Simulation summary

strontium scandium silver fluoride Sr$_{2}$ScAgF$_{8}$ in I4/mmm, #139; DFT (PBEsol); second-order elastic constant C$_{33}$: 153.6 GPa; second-order elastic constant C$_{44}$: 20.01 GPa; Poisson's ratio (Hill): 0.354; longitudinal sound speed in the polycrystalline material: 5.039 km/s; S-wave velocity of the polycrystalline material: 2.393 km/s; Debye temperature derived from elastic moduli: 330.8 K
CsRbGeBr$_{4}$ in I4mm, #107; r2SCAN meta-GGA; minimum optical phonon frequency ω$_{min}$ at the Γ point (imaginary modes negative): -59.03 1/cm
MgZn3S4 in R3m; DFT (PBEsol) (remark: without LO-TO splitting); highest-frequency Γ mode without LO–TO splitting: 389 1/cm
GeSi7 in Pmm2; r2SCAN meta-GGA; cell parameter a: 3.868 angstrom; cell parameter along the b axis: 7.734 angstrom; length of lattice vector c: 5.457 angstrom; density ρ: 2.739 g/cm^3; mean NN distance: 2.358 angstrom; minimum first-shell distance around Si: 2.351 angstrom
K$_{2}$MgC$_{2}$O$_{6}$ in R$\bar{3}$m, #166; DFT-LDA (remark: doubtful: it includes the strain energy of another functional's geometry); ΔH$_{f}$: -2.19 eV/atom
Ni-Mn-Cu compound Ni$_{4}$MnCu$_{3}$ in Fmm2, #42; PET-OMat-S (machine-learned potential); Voigt–Reuss–Hill shear modulus: 69.02 GPa; VRH Young's modulus: 176.9 GPa; highest Gamma-point phonon wavenumber of the calculated cell: 281.9 1/cm; Poisson's ratio (Hill): 0.281; longitudinal sound speed in the polycrystalline material: 5.088 km/s; S-wave velocity of the polycrystalline material: 2.807 km/s
Pb2SrHf2O7 in I4/mmm; rev-vdW-DF2; average electron effective mass: 0.64 m_e
α-NbPd$_{3}$; revTPSS; DOS near E$_{F}$ (about ±0.2 eV): 0.467 states/eV per atom; mean Fermi velocity ⟨v$_{F}$⟩: 4.553 10⁵ m/s
BaAl2O4 in P6322, +3% uniaxial strain along [0001]; r2SCAN meta-GGA; cell volume per atom: 15.1 Å³/atom [measured: unstrained BaAl2O4 (P6322): volume = 14.82 Å³/atom (diffraction)]
Al5As3Sb2 in R3m; PET-OMAD-S (machine-learned potential); second-order elastic constant C$_{44}$: 29.68 GPa; Poisson's ratio (Hill): 0.269; theoretical Vickers hardness (H$_{v}$, empirical model): 4.838 GPa; longitudinal sound speed in the polycrystalline material: 5.062 km/s; S-wave velocity of the polycrystalline material: 2.844 km/s; Debye temperature derived from elastic moduli: 321.0 K
TiMoS3Te in P3m1, at 4 GPa; DFT-LDA (remark: doubtful); cell volume per atom: 17.6 Å³/atom
scandium hafnium tantalum oxide ScHfTaO$_{6}$ in P4$_{2}$nm, #102, [100] axis strained uniaxially by +3%; r2SCAN+D3(BJ); direction-averaged optical dielectric constant: 4.673; n$_{∞}$ (orientational average): 2.162
GaB2P3 in P3m1; r2SCANh; cell volume per atom: 14.2 Å³/atom
CaLaAsTe in R3m, #160; PET-OMAD-S (machine-learned potential); B$_{0}$: 43 GPa
TiTa$_{2}$Ge$_{2}$Si$_{4}$ in C222, #21; r2SCAN meta-GGA; density ρ: 8.320 g/cm^3; mean NN distance: 2.581 angstrom; cell parameter a: 4.799 angstrom; cell parameter along the b axis: 8.363 angstrom; length of lattice vector c: 6.636 angstrom; average Ti-site bond length (10 nearest neighbors): 2.711 angstrom
Y-Sc-Pt-Pd compound YScPtPd in F$\bar{4}$3m, #216; vdW-DF2; ΔH$_{f}$: -1.13 eV/atom
K$_{2}$Mg$_{2}$AsSb in P4mm, #99; HSE06 hybrid DFT; theoretical E$_{g}$ (direct): 1.745 eV
Au-Ag-In compound AuAg$_{3}$In$_{2}$ in Pm, #6; r2SCAN+rVV10; cell volume per atom: 18.7 Å³/atom
ZrRuCuZn in Pmmm; SevenNet-l3i5 (machine-learned potential) (remark: doubtful: it relaxed to a cell whose proportions differ from the given one's by over 8%; without LO-TO splitting); highest-frequency Γ mode without LO–TO splitting: 204 1/cm
zirconium platinum germanide Zr$_{4}$PtGe in I422, #97; r2SCAN meta-GGA; (ρλ)_c: 15.52 10⁻¹⁶ Ω m²
L12 Ni$_{3}$Co in Pm$\bar{3}$m, #221; r2SCAN meta-GGA (remark: doubtful); density ρ: 9.192 g/cm^3
Mg$_{2}$Cd$_{4}$SeTe$_{5}$ in P3m1, #156; r2SCAN meta-GGA; minimum optical phonon frequency ω$_{min}$ at the Γ point (imaginary modes negative): 19.55 1/cm
monoclinic Ag$_{2}$CO$_{3}$, at p = 12 GPa; DFT (PBEsol); Debye temperature derived from elastic moduli: 301.3 K
SnSiO$_{4}$ in I$\bar{4}$, #82, at p = 2.5 GPa; r2SCAN+D3(BJ); theoretical E$_{g}$ (direct): 4.382 eV
V-Pd compound V$_{5}$Pd in Cmmm, #65; HSE06 hybrid DFT (remark: doubtful: it includes the strain energy of another functional's geometry); ΔH$_{f}$: -0.14 eV/atom
Mg-Ni-Al compound Mg$_{2}$NiAl$_{3}$ in P6$_{3}$/mmc, #194; HISS+SOC; theoretical band gap: 0.00 eV
HfScCoNi in Amm2; r2SCAN meta-GGA; DOS near E$_{F}$ (about ±0.2 eV): 0.754 states/eV per atom; mean Fermi velocity ⟨v$_{F}$⟩: 3.147 10⁵ m/s
aluminum telluride AlTe in Fmm2, #42; vdW-DF-C09; ΔH$_{f}$: -0.36 eV/atom
Mg$_{3}$Zn$_{2}$STe$_{4}$ in Cm, #8, lattice parameters set to Cd$_{3}$Zn$_{2}$STe$_{4}$ values; r2SCAN meta-GGA; mean NN distance: 2.612 angstrom; average Mg-site bond length (4 nearest neighbors): 2.742 angstrom
CaCu$_{2}$SiTe$_{4}$ in I$\bar{4}$2m, #121; r2SCAN meta-GGA; cell volume per atom: 29.5 Å³/atom
BiSO in I4/mmm; r2SCAN meta-GGA; average electron effective mass: 0.34 m_e
SrO in P42/mnm, on the lattice of BaO; HSE06 hybrid DFT; theoretical band gap: 3.27 eV [measured: unstrained SrO (phase not stated): band gap = 5.7 eV (indirect, approximate)]